First-principles data

Compound	Space group	Case	experimental value	Method	Remark	Result
VMnSb2Br2	#6	-	-	SevenNet-0 (machine-learned potential)	doubtful: it relaxed to a cell whose proportions differ from the given one's by over 8%	volume 27.7 Å³ per atom
half-Heusler NiTiSi	-	-3.6% equibiaxial strain in (110), other strain components zero	-	PBE	-	energy relative to the unstrained cell 50.27 meV/atom; mean in-plane stress, positive in tension -16.45 GPa
body-centered cubic niobium	-	-	-	vdW-DF-cx	-	density of states within about 0.2 eV of the Fermi level 1.503 states/eV per atom; mean Fermi velocity 5.666 10⁵ m/s
CuZnMg	#74	uniaxial strain ∥ [100]: +3.6%, transverse dimensions constant	-	SevenNet-l3i5 (machine-learned potential)	-	energy relative to the unstrained cell 6.865 meV/atom; uniaxial stress, positive in tension 3.776 GPa
scheelite hafnium germanate	-	uniaxial strain ε = +0.75% along [110]	unstrained HfGeO4 (I41/a): volume = 10.34 Å³/atom (diffraction)	PBE	-	volume 10.7 Å³ per atom
ZnMgSe2	#8	-	-	PBEsol	-	hole mass (harmonic mean over directions) 0.364 m_e
Mo2WNbS8	#25	-	-	PBE+D3(BJ)	-	longest distance from S to its first shell of neighbours 2.444 Å
SnK2Te3	#64	-	-	r2SCAN0	-	calculated smallest direct gap 2.469 eV
BiAlPAs	Pmm2	at 1 GPa	-	revTPSS	-	mean Fermi velocity 5.736 10⁵ m/s
HfSiN2O	#8	-	-	MACE-MPA-0 (machine-learned potential)	-	bulk modulus 96 GPa
w-BN	P63mc	+3% biaxial strain in the (0001) plane	unstrained BN (phase not stated): static permittivity = 4.2 (ceramic, at 60 Hz)	PBEsol	-	static dielectric constant 7.1
wurtzite aluminum antimonide	#186	-2.25% isotropic strain within the (10-10) plane	unstrained AlSb (F-43m): volume = 28.86 Å³/atom (diffraction)	LDA	-	volume 27.5 Å³ per atom
Al2InScO6	#164	uniaxial strain ε = +1% along [11-20]	-	SevenNet-0 (machine-learned potential)	-	volume 11.0 Å³ per atom
Co3Ti3GeSi2	#189	under an applied pressure of 12 GPa	-	PBEsol	-	volume 12.2 Å³ per atom
Mg3SnO4	Pm-3m	-	-	PBEsol	-	calculated band gap 0.00 eV
Co3Rh	#65	+1.6% equibiaxial strain in (010), other strain components zero	-	PBEsol	-	density of states within about 0.2 eV of the Fermi level 1.348 states/eV per atom; spin polarisation near the Fermi level -59.54 %; largest spin moment on one atom 1.920 μB